Computed values

Cd3SrO4 (space group Pm-3m, #221), fixed Cd3HgO4 cell by r²SCAN (remark: without LO-TO splitting) => highest zone-center phonon frequency 483 cm-1
Nb2Ni (space group I4/mcm) by GGA-PBEsol => bulk modulus 208 GPa
CoMn (space group R-3m) by HSE => density of states within about 0.2 eV of the Fermi level 0.683 states/eV per atom, mean Fermi velocity 4.619 10⁵ m/s
lonsdaleite Si by r2SCANh => calculated smallest direct gap 1.837 eV; vs measured: Si (phase not stated): smallest direct gap 3.4 eV (4 K)
CaAgZn2Al (space group Imm2), on the lattice of SrAgZn2Al by DFT-LDA => density of states within about 0.2 eV of the Fermi level 0.500 states/eV per atom
IrAgRb2Cl6 (space group P-3m1, #164) by HSE => volume 30.0 Å³/atom
SrCu2O2 (space group I41/amd) by HSE (remark: without LO-TO splitting) => highest zone-center phonon frequency 605 cm-1
wurtzite ZnSe, uniaxial [11-20] strain of +1% by PBEsol+U (remark: without LO-TO splitting) => highest zone-center phonon frequency 214 cm-1; vs measured: unstrained ZnSe (zinc blende, F-43m): highest zone-centre phonon 205 cm⁻¹ (powder, 300 K, Raman scattering)
Fe3Ge (space group Pm-3m), -2% uniaxial strain along [111] by DFT-LDA => net magnetic moment 1.54 μB/atom; vs measured: unstrained Fe3Ge (cubic, Pm-3m): saturation moment per atom 1.65 μB
β-MoGe2, uniaxial [001] strain of -1.6% by HSE => volume 14.7 Å³/atom; vs measured: unstrained MoGe2 (Pnma): volume 15.65 Å³/atom (diffraction)
GaCsSe2 (space group C2, #5) by r²SCAN => lowest optical phonon at the zone centre (negative if imaginary) 21.14 cm⁻¹, mean electronic relative permittivity 3.608, long-wavelength refractive index (mean over directions) 1.899
CdBaOTe (space group P63mc, #186) by GGA-PBEsol => shear modulus (Hill average) 18.99 GPa, Young's modulus (Hill average) 49.75 GPa, elastic constant C11 79.64 GPa, elastic constant C12 43.46 GPa, elastic constant C13 26.63 GPa
Al4Co (space group I4/m, #87) by GGA-PBEsol => elastic constant C33 199.1 GPa, elastic constant C44 30.01 GPa, Poisson's ratio (Hill average) 0.343, longitudinal speed of sound in a polycrystal 6.696 km/s, transverse speed of sound in a polycrystal 3.275 km/s, elastic Debye temperature 455.6 K
GaW4Ge (space group P4/mmm, #123) by MACE-MPA-0 (machine-learned potential) => elastic constant C44 91.35 GPa, Poisson's ratio (Hill average) 0.340, longitudinal speed of sound in a polycrystal 4.946 km/s, transverse speed of sound in a polycrystal 2.434 km/s, elastic Debye temperature 326.9 K
AlB2-type ScB2 (space group P6/mmm, #191), uniaxial [0001] strain of -1.5% by rVV10 => lowest optical phonon at the zone centre (negative if imaginary) 422.5 cm⁻¹
BaSr2La4O9 (space group R3) by HSE (remark: doubtful: it includes the strain energy of another functional's geometry) => energy of mixing from Ba3La4O9 and Sr3La4O9 in the R3 structure -0.672 meV/atom
PdLa2Mg2 (space group I4/mmm, #139) by r²SCAN => lattice constant a 3.654 Å, lattice constant c 20.55 Å, density 5.240 g/cm³, mean distance to the nearest neighbour 3.118 Å, shortest distance from Pd to its first shell of neighbours 3.133 Å, longest distance from Pd to its first shell of neighbours 3.133 Å
PbRb2Sb2 (space group Ibam, #72), fixed Cs2PbSb2 cell by PET-OMat-S (machine-learned potential) (remark: without LO-TO splitting) => highest zone-center phonon frequency 126 cm-1
LiCdPTe4 (space group I-4), -0.8% uniaxial strain along [110] by DFT-LDA => calculated smallest direct gap 0.915 eV
ZrAg2RbKTe4 (space group P2, #3) by HSE (remark: without LO-TO splitting) => highest zone-center phonon frequency 232 cm-1
Zn5Se3STe (space group Cm, #8) by GGA-PBEsol => density 5.292 g/cm³, mean distance to the nearest neighbour 2.410 Å, lattice constant a 20.82 Å, lattice constant b 4.008 Å, lattice constant c 5.652 Å, β of the conventional cell 105.7 °
MgHg4Se4Te (space group I-4m2), +3.6% biaxial strain in the (001) plane, other dimensions held by GGA-PBEsol (remark: without LO-TO splitting) => highest zone-center phonon frequency 244 cm-1
TiRu2Ta (space group Fm-3m, #225) by SOGGA11 => density of states within about 0.2 eV of the Fermi level 1.129 states/eV per atom, mean Fermi velocity 2.993 10⁵ m/s
MoAsP (space group C2/m, #12) by PET-OMAD-S (machine-learned potential) (remark: without LO-TO splitting) => highest zone-center phonon frequency 375 cm-1
Ba2GeSiN4 (space group I-4, #82) by HSE => calculated smallest direct gap 3.780 eV
Ba2H3Br (space group P-3m1, #164) by r²SCAN => lattice constant a 4.457 Å, lattice constant c 7.623 Å, density 4.528 g/cm³, mean distance to the nearest neighbour 2.777 Å, shortest distance from Ba to its first shell of neighbours 2.596 Å, longest distance from Ba to its first shell of neighbours 2.978 Å; vs measured: a = 4.449 Å (single crystal, single-crystal X-ray diffraction)
AlMn3V2 (space group Cmmm, #65), uniaxial [100] strain of +1.6% by TM (remark: doubtful) => density of states within about 0.2 eV of the Fermi level 0.700 states/eV per atom, spin polarisation near the Fermi level 9.12 %, largest spin moment on one atom 2.351 μB
Sc4Ba3O9 (space group R-3m, #166) by r²SCAN => mean electron effective mass 1.81 m_e
A-type Y2O3 (space group P-3m1, #164) by DFT-LDA => volume 12.9 Å³/atom; vs measured: Y2O3 (Ia-3): volume 15.07 Å³/atom (298 K, diffraction)
SnHfS3Te (space group P3m1, #156) by rVV10 => volume 25.7 Å³/atom
NbSe2H (space group R3m, #160) by r2SCAN+D3(BJ) => mean electron effective mass 0.60 m_e
MnRb2Cl4 (space group I4/mmm, #139) by HISS => volume 29.7 Å³/atom; vs measured: volume 29.40 Å³/atom (diffraction)